Crystal; Symmetry; System; Method; Remark; Result; observed
UPt2Si2; Fmmm; Lu substituting for U, 1 in 6; DFT (r2SCAN); doubtful: it relaxed to a cell whose proportions differ from the given one's by over 8%; "M_tot per cell 1.977 μ_B; maximum site-projected spin moment 2.389 μ_B"; -
MnFe2MgN; No. 123; -; DFT-PBEsol; -; "density of states within about 0.4 eV of the Fermi energy 0.901 states/eV per atom; electron spin polarization in an energy window around EF -18.97 %; Voigt–Reuss–Hill shear modulus 109.6 GPa; isotropic Young's modulus in the Voigt–Reuss–Hill (VRH) scheme 277.1 GPa; elastic stiffness coefficient c11 335.5 GPa; elastic stiffness coefficient c12 107.2 GPa"; -
AgCrTe2; No. 166; (10-10) surface, thickness t = 5.7 Å; r2SCAN+rVV10; -; "density of states within about 0.2 eV of the Fermi energy 0.387 states/eV per atom; electron spin polarization in an energy window around EF 41.83 %; maximum site-projected spin moment 3.943 μ_B"; -
Ba2LaO3; Immm; -; SevenNet-0 (machine-learned potential); -; bulk elastic modulus 64 GPa; -
Sr2OTe; No. 63; -; DFT-PBEsol; -; volume 28 Å³ per atom; -
Pt2Si3; No. 194; -; hybrid DFT (HSE06); -; density of states within about 0.4 eV of the Fermi energy 0.230 states/eV per atom; -
Zr2S3Se; No. 31; -; rVV10; -; "directionally averaged hole effective mass (harmonic mean) 0.458 m0; Voigt–Reuss–Hill shear modulus 19.74 GPa; isotropic Young's modulus in the Voigt–Reuss–Hill (VRH) scheme 50.23 GPa; VRH Poisson's ratio 0.272"; -
Cs10AgAuO4Te2; No. 139; -; DFT-PBEsol; -; volume 38 Å³ per atom; -
SrIr4Ga2Ge4; No. 121; (001) surface, thickness t = 4.5 Å; DFT (r2SCAN); -; density of states within about 0.2 eV of the Fermi energy 0.832 states/eV per atom; -
HfCo2B2; No. 139; rhodium-for-cobalt substitution, 25% Rh-doped; WC; -; density of states within about 0.4 eV of the Fermi energy 0.442 states/eV per atom; -
CrRh8; No. 139; (110) surface, thickness t = 11.3 Å; r2SCAN+rVV10; -; density of states within about 0.2 eV of the Fermi energy 1.167 states/eV per atom; -
ferroelectric lithium metaniobate; No. 161; -; optB88-vdW; -; "computed width of the largest electronic gap close to EF 3.595 eV; computed occupied-unoccupied gap 3.595 eV"; band gap 3.88 eV (UV absorption edge)
TlGeSbBr6; No. 149; (11-20) surface, thickness t = 7.1 Å; DFT-PBEsol; -; ionisation energy 6.0 eV; -
In3Al3As5Sb; No. 156; neutral arsenic-site vacancy (site 3 of 5), 36-atom simulation cell; DFT (r2SCAN); doubtful: the moment doesn't fit the electron count, so bands are partly filled on this k-mesh; "M_tot per cell 0.875 μ_B; maximum site-projected spin moment 0.098 μ_B"; -
AgAuS2; No. 12; (010) surface, thickness t = 7.2 Å; DFT-PBEsol; -; surface formation energy 1.0 J/m^2; -
SrMg2Zn2; I4/mmm; (100) surface, 8.8 Å film; PET-MAD-S 1.6 (machine-learned potential); -; surface formation energy 0.8 J/m^2; -
BaYAgTe3; No. 63; cesium-for-barium substitution, 1 out of 6; HLE17; -; "computed width of the largest electronic gap close to EF 1.464 eV; computed occupied-unoccupied gap 0.000 eV"; -
magnesium tetraboride; No. 62; (001) surface, thickness t = 3.7 Å; DFT-PBEsol; -; vacuum work function 4.0 eV; -
In2PSb; No. 156; neutral indium-site vacancy (site 5 of 6), pure-element reservoirs, 36-atom supercell; BEEF-vdW; doubtful: it includes the strain energy of another functional's geometry; formation energy 0.6 eV; -
CdZn7S6Te2; No. 8; neutral cadmium self-interstitial, pure-element reservoirs, 32-atom supercell; r2SCAN+SOC; doubtful: it includes the strain energy of another functional's geometry; formation energy 3.1 eV; -
Sr6TeSe2I6; No. 12; -; rev-vdW-DF2; -; mixing enthalpy with respect to R-3m Sr2TeI2 and R-3m Sr2SeI2 4.602 meV/atom; -
CdZn5S3Se3; No. 8; neutral antisite sulfur on the selenium sublattice (site 3 of 3), pure-element reservoirs, 36-atom supercell; r2SCAN+D4; -; formation energy -0.3 eV; -
Hf2IrSi2; No. 71; (100) surface, thickness t = 3.8 Å; TM; -; computed Eg 0.0 eV; -
B8N3P4As; No. 25; -; DFT-PBEsol; -; "computed width of the largest electronic gap close to EF 0.361 eV; computed occupied-unoccupied gap 0.361 eV"; -